Within r²SCAN, monoclinic Ba₂Zr₃O₈ in C2/m, monoclinic is found to have a rigidity modulus of 41 GPa and a Young's modulus E of 108 GPa. hexagonal CsMgBi in P6₃/mmc, hexagonal was studied in PBE, where its V/N equals 45 Å³/atom. Li2FeO4 in I-42d was studied in PBE, where its net magnetic moment μ equals 0.0 μB per atom. In the lab, CdTe (F-43m) shows a band gap of 1.45 eV (bulk). tetragonal CdTe in P4/nmm, tetragonal was studied in HSE06, where its computed smallest direct band-gap energy Eg,dir equals 1.19 eV. hexagonal Sc₃Mg in P6₃/mmc, hexagonal was studied in PBE, where its net magnetic moment μ equals 0.2 μB per atom. rhombohedral AgBiTe₂ in R3m, rhombohedral was studied in r2SCAN+rVV10, where its net magnetic moment μ equals 0.0 μB per atom. trigonal ZrSeS in P3m1, trigonal was studied in r2SCAN+D4, where its net magnetic moment μ equals 0.0 μB per atom. Within r2SCAN+U, tetragonal Li₇Mn₃O₃F₇ in P4/mmm, tetragonal is found to have a formation energy from the elements of -2.8 eV/atom. Within the learned potential PET-MAD, at its own relaxed structure and not DFT's, tetragonal Na₂LaSiO₄F in I4/mcm, tetragonal is found to have a MLIP-relaxed volume of 11.99 Å³/atom, an E_f (MLIP energies, MLIP-relaxed geometries) of -3.119 eV/atom and a MLIP energy above competing phases (MLIP-relaxed structures) of 3 meV/atom. Eu2Ir5P2 in R-3m was studied in r²SCAN, where its net magnetic moment μ equals 1.5 μB per atom. Within r2SCAN+U linear response, Fe3CrO6 in Pc (transition: Néel) is found to have a mean-field Néel temperature T_N from linear-response theory of 850 K, a paramagnetic Curie temperature θp from linear-response theory of -805 K, a linear-response magnon bandwidth W of 103 meV and a spin-wave speed c from linear-response exchange parameters of 26.9 km/s. triclinic Ra₂P₂PoS₅ in P1̄, triclinic was studied in r2SCAN+rVV10, where its net magnetic moment μ equals 0.0 μB per atom. Within r2SCANh, orthorhombic Na₂PdS₂ in Cmc2₁, orthorhombic is found to have a computed smallest direct band-gap energy Eg,dir of 2.41 eV, a crystallographic density Dx of 3.62 g/cm^3 and an energy relative to competing phases of -31 meV/atom. tetragonal NaMn₂As₂ in P4mm, tetragonal was studied in r²SCAN, where its maximum local moment m_max equals 3.68 μB, its Js equals 0.00 T, its absolute spin polarisation at the Fermi level equals 0.0 % and its energy of the lowest non-ferromagnetic order relative to the ferromagnetic state equals -203 meV per magnetic atom. Within r²SCAN, tetragonal Ru₂PdPt₆Pb in I4/mmm, tetragonal is found to have a formation energy from the elements of 0.0 eV/atom. Within r²SCAN, Cu2RhO3 in C2/m (remark: the magnetic order is undecided) is found to have a maximum local moment m_max of 0.83 μB, a Js of 0.17 T, an absolute spin polarisation at the Fermi level of 77 % and an energy of the lowest non-ferromagnetic order relative to the ferromagnetic state of -1 meV per magnetic atom. ThIrCl in P-3m1 was studied in r2SCAN+rVV10, where its crystallographic density Dx equals 9.79 g/cm^3, its energy relative to competing phases equals 108 meV/atom and its E_coh equals 6.62 eV/atom. Be2RuN3 in P63/mmc was studied in a learned potential, which relaxed it where DFT didn't, where its MLIP-relaxed volume equals 8.24 Å³/atom, its formation energy of the structure optimised solely with a machine-learnt potential equals -0.345 eV/atom and its MLIP hull distance at the MLIP-optimized geometry equals 349 meV/atom. Within r²SCAN, orthorhombic NaCaPt₂In in Imm2, orthorhombic is found to have a V/N of 22 Å³/atom. CdI2-type FeBr2 in P-3m1 was studied in HSE06, where its computed electronic band gap equals 3.5 eV. Within r2SCAN+rVV10, monoclinic NaTe in P2₁/c, monoclinic is found to have a crystallographic density Dx of 4.31 g/cm^3, an energy relative to competing phases of 24 meV/atom and an E_coh of 2.65 eV/atom. Measurements on BaH2 (Pnma) find a volume of 18.54 Å³/atom (diffraction). BaH2 in P42/mnm was studied in r²SCAN, where its V/N equals 25 Å³/atom. Within HSE06, rhombohedral Ca₃Bi₂I₆ in R3̄m, rhombohedral is found to have a computed smallest direct band-gap energy Eg,dir of 1.13 eV. trigonal Bi₄CdTe₇ in P3̄m1, trigonal was studied in evGW0, where its computed electronic band gap equals 0.8 eV.